{"formula": "BiGaO3", "sg": "R-3c", "xc": "PBE+D3", "m_h* (harmonic average over directions) [m0]": 0.989}
{"formula": "WS2", "sg": "P63/mmc", "case": "biaxial ε_∥ = +2.4%, (0001) plane", "xc": "DFT-LDA", "m_h* (harmonic average over directions) [m0]": 0.559, "expt.": "WS2 (single-layer 2H, P63/mmc): hole mass = 0.45 m_e (monolayer, doped, 85 K, ARPES)"}
{"formula": "Cs3BiSbBr9", "sg": "P3m1", "case": "+2.4% [1-100] uniaxial strain", "xc": "GGA-PBE", "m_h* (harmonic average over directions) [m0]": 1.340, "strain energy E_s [meV/atom]": 0.650, "tension-positive uniaxial stress [GPa]": 0.229}
{"formula": "ordered Al0.75Ga0.25P", "sg": "P-43m", "case": "biaxial ε_∥ = +0.8%, (111) plane", "xc": "GGA-PBEsol", "m_h* (harmonic average over directions) [m0]": 0.305}
{"formula": "Sc2InY2N5", "sg": "R-3m", "xc": "LAK", "m_h* (harmonic average over directions) [m0]": 0.456}
{"formula": "Cd2HgS2Se", "sg": "P3m1", "xc": "PBE+D3(BJ)", "remark": "doubtful: the gap is so narrow that the bands may be inverted", "m_h* (harmonic average over directions) [m0]": 0.094}
{"formula": "ordered Na0.5Li0.5BaAs", "sg": "P-62m", "case": "biaxial ε_∥ = +3%, (10-10) plane", "xc": "BLYP", "m_h* (harmonic average over directions) [m0]": 0.288}
{"formula": "ordered Cs0.5K0.5GeBr3", "sg": "Pm", "xc": "GGA-PBEsol", "remark": "doubtful", "m_h* (harmonic average over directions) [m0]": 2.016}
{"formula": "GaAl2AsSb2", "sg": "Cm", "xc": "DFT-LDA", "m_h* (harmonic average over directions) [m0]": 0.152, "modulus of rigidity (Hill average) [GPa]": 35.99, "Hill-averaged Young's modulus [GPa]": 90.34, "VRH Poisson's ratio": 0.255, "empirically predicted hardness H_V [GPa]": 5.434}
{"formula": "In5GaP6", "sg": "P3m1", "case": "+0.75% [0001] uniaxial strain", "xc": "SCAN", "m_h* (harmonic average over directions) [m0]": 0.173}
{"formula": "ordered Mg0.5Zn0.5S0.5Se0.5", "sg": "Pmm2", "case": "+1% [001] uniaxial strain", "xc": "PBEsol+SOC", "m_h* (harmonic average over directions) [m0]": 0.409}
{"formula": "ordered Hf0.5Zr0.5O2", "sg": "I41/a", "xc": "rVV10", "remark": "doubtful", "m_h* (harmonic average over directions) [m0]": 1.625}